With PET-OMAD-S (machine-learned potential), we obtain for GaAl4N2P3 [I-4m2] (-0.5% uniaxial strain along [001]) a cell volume per atom of 16 Å3/atom.
With TPSS, we obtain for Pb2SeS [#123] a cell volume per atom of 28 Å3/atom.
Calculations on Ag3HgSe2 [R32] with r2SCAN yield a cell volume per atom of 23 Å3/atom.
With rVV10, we obtain for C13H10N4O5 [C2] (at 2 GPa) a cell volume per atom of 9 Å3/atom. Experiment gives C13H10N4O5 (C2) at ambient pressure a volume of 9.89 Å³/atom (120 K, diffraction).
Calculations on H8Co3P2O12 [#14] with PBEsol yield a cell volume per atom of 8 Å3/atom.
With PBEsol, we obtain for MgAuSb [#186] a cell volume per atom of 22 Å3/atom.
Calculations on Ba3Al2In4 [#12] with PBEsol yield a cell volume per atom of 31 Å3/atom.
With PBEsol, we obtain for Sc3Hf2TaIr6 [#65] a cell volume per atom of 16 Å3/atom.
With r2SCAN, we obtain for Au3Cu4Si [#123] (at 3 GPa) a cell volume per atom of 14 Å3/atom.
With r2SCAN+D3(BJ), we obtain for rhombohedral sulfur [#148] (-2.25% isotropic strain within the (11-20) plane) a cell volume per atom of 22 Å3/atom. When unstrained S (R-3) is measured, the volume is 24.10 Å³/atom (diffraction).
Calculations on monoclinic BaBiO3 [C2/m] (+3% uniaxial strain along [001]) with PBEsol yield a cell volume per atom of 17 Å3/atom. Measurements on unstrained BaBiO3 (C2/m) find a volume of 16.42 Å³/atom (diffraction).
Calculations on IrNi5 [#189] (at 16 GPa) with HSE06 (remark: doubtful: the cells may be in different spin or electronic states, so their differences needn't come from the stated change) yield a cell volume per atom of 11 Å3/atom.